[r²SCAN] L12 MgAg3: cell volume per atom = 17.5 Å3/atom [experimental value: volume = 17.34 Å³/atom (diffraction)]
[r²SCAN] Sr4Zn2In (No. 166): cell volume per atom = 34.9 Å3/atom
[r²SCAN] BaCuZnGe2 (I-4m2): cell volume per atom = 20.7 Å3/atom
[r²SCAN] ZrPdCu (No. 107): cell volume per atom = 16.3 Å3/atom